Calculated properties

wurtzite H4NF (-1% biaxial strain in the (0001) plane) was studied in DFT-LDA, where its atomic volume equals 9.5 A^3/atom. In experiments on unstrained H4NF (P63mc), the volume is 10.17 Å³/atom (diffraction). Within DFT (PBE), Li8ZrO6 [No. 148] is found to have a lowest optical phonon frequency at Γ (imaginary shown as negative) of 186.7 cm^-1, a mean clamped-ion dielectric constant of 3.418, a long-wavelength index of refraction (isotropic average) of 1.849 and an extraordinary minus ordinary refractive index of 0.029. Within PET-OMat-S (machine-learned potential), Sn3Ge7 [No. 160] is found to have a lowest optical phonon frequency at Γ (imaginary shown as negative) of 29.30 cm^-1. Au was studied in DFT (PBE), where its density of electronic states g(E) within roughly 0.2 eV on either side of the Fermi level equals 0.282 states/eV per atom, its Fermi velocity averaged over the Fermi surface equals 13.47 10⁵ m/s, its Drude ħω_p (rms average over x, y and z) equals 8.976 eV and its direction-averaged ρλ equals 8.350 10⁻¹⁶ Ω m². Measurements on it find a plasma energy of 8.89 eV (Drude fit to optical data). TiMo3S4Se4 [No. 25] (+3% biaxial strain in the (010) plane) was studied in rev-vdW-DF2 (remark: doubtful: the average over energy may be far from the value at the Fermi level itself, and can even change the other way), where its density of electronic states g(E) within roughly 0.4 eV on either side of the Fermi level equals 0.356 states/eV per atom. TlBi [No. 123] was studied in vdW-DF, where its density of electronic states g(E) within roughly 0.4 eV on either side of the Fermi level equals 0.592 states/eV per atom and its highest phonon frequency at q = 0 for the cell used in the calculation equals 64.07 cm^-1. Within DFT (PBE), Hf5Zr2N7 [C2/m] is found to have a shortest Hf–X distance (X in the first shell) of 2.233 Å and a longest Hf–X distance (X = first-shell neighbor) of 2.286 Å. A nanosheet of RuBr3 was studied in HSEsol, where its ionization energy equals 6.47 eV. Within DFT (r2SCAN), L21 Ru2FeSi is found to have a lowest optical phonon frequency at Γ (imaginary shown as negative) of 232.8 cm^-1. Within PBE+U, Ba4CuCrO6 [No. 63] is found to have a net spin moment of 0.00 μ_B/atom. MnFeCo2 [No. 10] (+2.4% biaxial strain in the (010) plane, other dimensions held) was studied in DFT (PBEsol), where its average nearest-neighbour interatomic distance equals 2.426 Å, its shortest Fe–X distance (X in the first shell) equals 2.420 Å and its longest Fe–X distance (X = first-shell neighbor) equals 2.489 Å. RuMnO4 [No. 65] was studied in DFT (PBEsol) (remark: doubtful), where its atomic volume equals 9.7 A^3/atom. Within PET-OMat-S (machine-learned potential), SnGe6SeTe6 [No. 8] is found to have a formation enthalpy of -0.14 eV/atom. Within WC, CoNiSi2 [Pmn21] (on the lattice of PtNiSi2) is found to have a density of electronic states g(E) within roughly 0.2 eV on either side of the Fermi level of 0.374 states/eV per atom. A nanosheet of Ga2SeS was studied in DFT (PBE), where its computed band-gap energy equals 2.03 eV. Within DFT (PBE), W2MoO9 [No. 65] (at 10 GPa) is found to have a longest W–X distance (X = first-shell neighbor) of 1.895 Å and a change in cell volume of -5.261 %. Within PBE+D2, VSi [No. 38] (remark: doubtful: it includes the strain energy of another functional's geometry) is found to have a formation enthalpy of -0.37 eV/atom. Within DFT (PBEsol), K2TiF6 [No. 164] is found to have a lowest optical phonon frequency at Γ (imaginary shown as negative) of 39.63 cm^-1, a mean clamped-ion dielectric constant of 2.330, a long-wavelength index of refraction (isotropic average) of 1.526 and an extraordinary minus ordinary refractive index of -0.017. In the lab, K2TiF6 (P-3m1) shows a refractive index of 1.475 (at 589 nm). TiNbB4 [No. 191] was studied in DFT-LDA, where its computed band-gap energy equals 0.00 eV. Pb2SeTe [No. 166] (on the lattice of Sn2SeTe) was studied in SevenNet-0 (machine-learned potential), where its elastic stiffness coefficient c44 equals 42.09 GPa, its Poisson's ratio (Voigt–Reuss–Hill average) equals 0.336, its polycrystalline longitudinal sound velocity equals 3.120 km/s, its polycrystalline transverse sound velocity equals 1.552 km/s and its Θ_D (elastic) equals 166.5 K. Within DFT (PBEsol), InNbO4 [No. 119] (at 15 GPa) is found to have an enthalpy with the Cmmm phase taken as zero of 160.1 meV/atom. SbTaBi2Br2 [No. 187] was studied in DFT-LDA, where its density of electronic states g(E) within roughly 0.2 eV on either side of the Fermi level equals 0.486 states/eV per atom. Within DFT-LDA, CuPt-ordered Ga2PAs is found to have a computed min. direct gap of 0.571 eV. Experimentally, GaP0.5As0.5 (alloy, F-43m) has a smallest direct gap of 2.04 eV (polycrystal, 1e+17 carriers per cm³, 300 K, electroreflectance). Within PET-OMAD-S (machine-learned potential), Li2VNbO6 [No. 148] is found to have a lowest optical phonon frequency at Γ (imaginary shown as negative) of -306.3 cm^-1. Sc3AlN4 [No. 166] was studied in AM05, where its atomic volume equals 10.5 A^3/atom. Ta2O5 [No. 65] (+3% uniaxial strain along [100]) was studied in RPBE, where its lowest optical phonon frequency at Γ (imaginary shown as negative) equals -74.41 cm^-1. HfMoPb2S4 [No. 187] (+4.5% uniaxial strain along [1-100]) was studied in optB88-vdW, where its density of electronic states g(E) within roughly 0.2 eV on either side of the Fermi level equals 0.638 states/eV per atom, its strain energy per atom equals 14.54 meV/atom and its uniaxial stress σ (positive in tension) equals 4.234 GPa. Within DFT (PBE), PbNbCSn [No. 156] (at 3 GPa) is found to have an atomic volume of 20.8 A^3/atom. ScGe2SbTe5 [No. 156] (-1% biaxial strain in the (0001) plane) was studied in rev-vdW-DF2, where its atomic volume equals 28.8 A^3/atom. Within DFT (PBEsol), CdZnSe2 [No. 156] is found to have an average electron effective mass of 0.07 m_0. Within CHGNet 0.3.0 (machine-learned potential), kesterite Cu2ZnGeSe4 (-4.5% biaxial strain in the (100) plane) is found to have an atomic volume of 22.0 A^3/atom. When unstrained Cu2ZnGeSe4 (I-42m) is measured, the volume is 21.73 Å³/atom (diffraction). Within DFT (PBE), Cd2Sb2O7 [C2/m] is found to have an average electron effective mass of 0.25 m_0.